First-principles data

Al3Co3TaTi in Pmm2, no. 25
functional: MACE-MPA-0 (machine-learned potential)
remark: without LO-TO splitting
highest Γ-point phonon frequency: 389 1/cm

Cr2V4O11 in C2/m
functional: r²SCAN
net magnetization: 0.59 μ_B/atom

18R-ZnS in R3m, +1.5% biaxial strain in the (0001) plane
functional: r²SCAN
calculated electronic band gap: 2.44 eV
experiment: unstrained ZnS (sphalerite, F-43m): band gap = 3.7 eV (0 K)

zinc-blende InAs in F-43m
functional: PBE+D3(BJ)+SOC
average volume per atom: 29.1 Å3/atom
experiment: volume = 27.79 Å³/atom (diffraction)

simple cubic BiBaO3
functional: GGA-PBE
cell length a: 4.421 angstrom
theoretical density: 7.576 g/cm^3
⟨d_NN⟩: 2.394 angstrom
experiment: BiBaO3 (orthorhombic): density = 7.88 g/cm³

ordered Zn0.75Cd0.25Te in P-43m, no. 215
functional: DFT-LDA
incompressibility: 53 GPa

Al5GaN6 in P3m1, no. 156, fixed InAl5N6 cell
functional: HSE
calculated electronic band gap: 4.32 eV

Nb2Hf3C5 in R-3m, no. 166
functional: GGA-PBE
remark: doubtful: it includes the strain energy of another functional's geometry
formation energy: -0.90 eV/atom

NaLiTi2O4 in C2/m, +2% biaxial strain in the (001) plane
functional: MACE-MPA-0 (machine-learned potential)
average volume per atom: 10.6 Å3/atom

TaWS2Se2 in P3m1, no. 156
functional: rev-vdW-DF2
N(E) within ~0.2 eV of E_F: 0.434 states/eV per atom

ZrHf3S5Se3 in Cm, no. 8, +1% biaxial strain parallel to (100)
functional: r²SCAN+D3(BJ)-ATM
hole effective mass (harmonic mean over directions): 0.317 mₑ
E_strain: 2.345 meV/atom
average in-plane stress (tensile positive): 1.549 GPa

TiCrLiO4 in Imma, no. 74
functional: MACE-MPA-0 (machine-learned potential)
incompressibility: 109 GPa

Ga2Cu9Au in P3m1, no. 156, -1.6% biaxial strain parallel to (0001)
functional: AM05
N(E) within ~0.4 eV of E_F: 0.316 states/eV per atom

GeSnSSe in R3m, no. 160, +2% biaxial strain parallel to (0001)
functional: GGA-PBEsol
average volume per atom: 23.1 Å3/atom

elpasolite LaLiCs2Br6 in Fm-3m, no. 225
functional: PBE0@PBE
calculated electronic band gap: 6.35 eV

ordered TaAs1.5P0.5 in Cm, no. 8, -1% uniaxial strain parallel to [001]
functional: PET-OMat-S (machine-learned potential)
E_strain: 0.926 meV/atom
σ (uniaxial, tension positive): -1.749 GPa

AgScTe2 in R3m, no. 160
functional: mBJ
hole effective mass (harmonic mean over directions): 0.302 mₑ

CaF2 in Fm-3m, no. 225, +0.5% uniaxial strain parallel to [001]
functional: PBE+D3(BJ)
average volume per atom: 13.7 Å3/atom
experiment: unstrained CaF2 (Fm-3m): volume = 13.59 Å³/atom (diffraction)

Ga2AlInN3P in Pm, no. 6, -3% biaxial strain parallel to (001)
functional: RPBE
average volume per atom: 14.4 Å3/atom

GeScBiTe4 in I-4m2, no. 119, +2% uniaxial strain parallel to [001]
functional: GGA-PBEsol
average volume per atom: 31.2 Å3/atom

Ga2In2SSe3 in P3m1, no. 156
functional: PBEsol+D3
formation energy: -0.56 eV/atom

ordered Hf0.5Ti0.5O2 in P-4m2, no. 115, P = 12 GPa
functional: GGA-PBE
remark: doubtful
hole effective mass (harmonic mean over directions): 1.132 mₑ

Mo7Ta in C2/m, no. 12
functional: RPBE
average volume per atom: 16.3 Å3/atom

Al3YO6 in R3, no. 146, +1.6% uniaxial strain parallel to [0001]
functional: GLLB-SC
remark: doubtful
hole effective mass (harmonic mean over directions): 2.303 mₑ

RhLaSi3 in I4mm, no. 107
functional: GGA-PBEsol
N(E) within ~0.2 eV of E_F: 0.354 states/eV per atom

Pb2ZrHfO6 in Pmm2, -2% biaxial strain in the (001) plane
functional: r²SCAN
average volume per atom: 14.2 Å3/atom

GeC5Si2 in Cm, no. 8, +2% uniaxial strain parallel to [100]
functional: r²SCAN
E_strain: 6.834 meV/atom
σ (uniaxial, tension positive): 11.51 GPa

CoAgK2F6 in Fm-3m, no. 225
functional: GGA-PBEsol
net magnetization: 0.28 μ_B/atom

Cu2PtCo in Pmmm, no. 47
functional: GGA-PBEsol
average volume per atom: 12.2 Å3/atom

Pt3PdSiGe3 in Pm, no. 6, -1.5% biaxial strain parallel to (001)
functional: GGA-PBEsol
average volume per atom: 15.6 Å3/atom

Ti7C2N5 in C2/m, C2/m order with 48% unlike pairs
functional: GFN1-xTB (tight binding)
average volume per atom: 9.4 Å3/atom

TiSi3O8 in R-3m, no. 166, R-3m site ordering, fraction of unlike pairs = 50%
functional: rigid-ion Morse (force field)
E_rel (reference: R3m ordering, 50% unlike pairs): -0.013 meV/atom